r2SCAN meta-GGA run on tetragonal HfHg (No. 129) finished: enthalpy of formation = -0.08 eV/atom
r2SCAN meta-GGA run on orthorhombic Ti3N2 (No. 70) finished: cell volume per atom = 11.3 Å³/atom
r2SCAN meta-GGA run on hexagonal CaCu5 (No. 191) finished: cell volume per atom = 14.7 Å³/atom
r2SCAN meta-GGA run on orthorhombic MoCd7As16(101) slab (No. 23) finished: surface energy = 0.44 J/m2
r2SCAN meta-GGA run on monoclinic BaAcCu4 (No. 12) finished: magnetic moment per atom = 0.00 μ_B/atom
r²SCAN+rVV10 run on monoclinic Ag2HgGeTe3Se (No. 8), V_{Ag} (q = 0) defect finished: ΔM_tot per vacancy = 0.00 μB
r2SCAN meta-GGA run on monoclinic Cu2FeS3 (No. 9) finished: magnetic moment per atom = 0.00 μ_B/atom
HSE06 hybrid DFT run on monoclinic MgZnSi2N4 (No. 4) finished: calculated band gap E_g = 5.11 eV
r2SCAN meta-GGA run on tetragonal BiInSn6Te8 (No. 131) finished: magnetic moment per atom = 0.00 μ_B/atom
r²SCAN+rVV10 run on hexagonal ThTeSe (No. 189) finished: magnetic moment per atom = 0.00 μ_B/atom
HSE06 hybrid DFT run on rhombohedral TlInS2 (No. 166) finished: magnetic moment per atom = 0.00 μ_B/atom
the study of doping limits (r²SCAN+rVV10, against HSE06's band edges) run on hexagonal InTe (No. 194) finished: p-type Fermi level limit above E_v = -0.62 eV
r2SCAN meta-GGA run on cubic Ni2Zn3Si(111) slab (No. 227), slab: large finished: hydrogen adsorption energy calculated with the r²SCAN functional = -0.62 eV, sulfur adsorption energy calculated with the r²SCAN functional = -2.18 eV, E_ads(H) − E_ads(S) (r2SCAN) = 1.55 eV
r2SCAN meta-GGA run on cubic K3Ca12Bi4Se3Br9(110) slab (No. 223) finished: surface energy = 0.44 J/m2
r²SCAN+rVV10 run on orthorhombic BaSrSi2N4 (No. 57) finished: magnetic moment per atom = 0.00 μ_B/atom
r2SCAN meta-GGA run on orthorhombic NiGa2(123) slab (No. 71), no spin finished: work function = 4.59 eV
r2SCAN meta-GGA run on orthorhombic YMnGe2 (No. 63) finished: enthalpy of formation = -0.47 eV/atom
HSE06 hybrid DFT run on monoclinic Cs2Cu2TiSnO6 (No. 11) finished: calculated direct band gap = 2.70 eV, calculated band gap including spin-orbit coupling = 2.52 eV
r2SCAN meta-GGA run on tetragonal Lu2Nb3N (No. 129) finished: enthalpy of formation = -0.65 eV/atom
HSE06 hybrid DFT run on monoclinic GeNb2Te4 (No. 14) finished: calculated band gap E_g = 0.24 eV
r²SCAN+rVV10 run on orthorhombic CsVO3 (No. 57) finished: cell volume per atom = 18.6 Å³/atom [experimental value: volume 19.11 Å³/atom (diffraction)]
rev-vdW-DF2 run on monoclinic Ga6SbBr6Cl5 (No. 5) finished: enthalpy of formation = -0.78 eV/atom
B3LYP run on hexagonal Nb9As2S10 (No. 189) finished: density = 5.69 g cm⁻³
r2SCAN meta-GGA run on Hf4TlInPbB2N (R3m) finished: enthalpy of formation = -0.75 eV/atom
HSE06 hybrid DFT run on tetragonal Ag4PbMg13In2Te20 (No. 82) finished: calculated band gap E_g = 0.94 eV
r2SCAN meta-GGA run on orthorhombic CaPdInPb (No. 36) finished: enthalpy of formation = -0.63 eV/atom
G0W0 with spin-orbit coupling run on Mg2Cd3Se5 (I-4m2) finished: calculated band gap E_g = 2.58 eV
r2SCAN meta-GGA run on trigonal ZrCu2As2 (No. 164) finished: density = 7.14 g cm⁻³, energy above the lowest-energy combination of other phases = -2 meV per atom, cohesive energy E_c = 4.42 eV/atom, density of states at the Fermi level = 0.12 per eV per atom
r2SCAN meta-GGA run on Y3Ir4Tl2 (I4/mmm) finished: enthalpy of formation = -0.42 eV/atom
HSE06 hybrid DFT run on monoclinic KGe3P3 (No. 12) finished: calculated direct band gap = 1.43 eV
r2SCAN meta-GGA run on rhombohedral Nb11N14 (No. 146) finished: cell volume per atom = 11.4 Å³/atom
r2SCAN meta-GGA run on trigonal RbSc3Hf2N6 (No. 164) finished: density = 7.11 g cm⁻³, energy above the lowest-energy combination of other phases = 3 meV per atom, cohesive energy E_c = 6.39 eV/atom